Ba₂LaRuO₆ [R3̄], [11̄00] axis strained uniaxially by +1.6% by hybrid DFT (HSE06) (remark: doubtful: the cells may differ in a second way, such as a distortion that only some of them made, so their differences needn't come from the stated change) -> calculated band gap 2.21 eV
MgHg3S4 [R3m] by evGW0@r2SCAN -> calculated band gap 0.79 eV
Hf₄Ga₃Al [Pmm2] by DFT (r2SCAN) -> calculated band gap 0.00 eV
Cs2MgMnAg2S4 [C222] by PBEsol+DMFT -> calculated band gap 2.56 eV
NbMo₇ [P4/mmm], P = 10 GPa by hybrid DFT (HSE06) -> calculated band gap 0.00 eV
AuInSn [P4mm], P = 4 GPa by LAK -> calculated band gap 0.00 eV
CsYHgSe₃ [Cmcm], [010] axis strained uniaxially by +0.75% by vdW-DF-C09 -> calculated band gap 1.49 eV [lab value: unstrained CsYHgSe3 (Cmcm): band gap = 2.54 eV (single crystal, (001) face, single-crystal optical absorption)]
Pb2P3O10 [Cm] by TPSS -> calculated band gap 0.00 eV
B2 RhAl [Pm-3m] by HSEsol -> calculated band gap 0.00 eV
Cu₄Zr₂Te₅S [Cm], ε_biax = +4.5% in the (001) plane by evGW@r2SCAN -> calculated band gap 0.81 eV
HfNbMo₂N₄ [P3̄m1] by DFT (r2SCAN) -> calculated band gap 0.00 eV
K2HgSiSSe3 [Cm] by DFT (PBEsol) -> calculated band gap 0.62 eV
PbMgSn₂Se₄ [Cmmm] by HSEsol -> calculated band gap 0.00 eV
Hf₂Ti₄NiSb [Pm], ε_biax = -1.6% in the (100) plane by HSE12s -> calculated band gap 0.00 eV
TaRu₂P₂ [P3̄m1] by DFT (r2SCAN) -> calculated band gap 0.00 eV
Ge₂TeS₃ [C2], [010] axis strained uniaxially by -0.5% by hybrid DFT (HSE06) -> calculated band gap 2.61 eV
KAlTe2 [Cccm] by hybrid DFT (HSE06) -> calculated band gap 2.42 eV
SiCl3 [R-3], -1.6% biaxial strain in the (0001) plane by r2SCAN+D3(BJ) -> calculated band gap 5.49 eV
Cs2CaMn2Te4 [C2/m] by optB88-vdW -> calculated band gap 1.30 eV
U₂RuGa₈ [P4/mmm], [001] axis strained uniaxially by +1.6% by hybrid DFT (HSE06) (remark: not the ground state) -> calculated band gap 0.00 eV
SnGe₄Si₇ [Cm], ε_biax = -2% in the (010) plane by DFT-LDA -> calculated band gap 0.00 eV
PbMgYTaO6 [F-43m] by hybrid DFT (HSE06) -> calculated band gap 4.55 eV
VCu₇ [Fm3̄m] by hybrid DFT (HSE06) -> calculated band gap 0.00 eV
Hf₃Pt₂S₇Se₃ [P3m1] by HSE06+D3 (remark: doubtful: two programs disagree under rev-vdW-DF2) -> calculated band gap 0.66 eV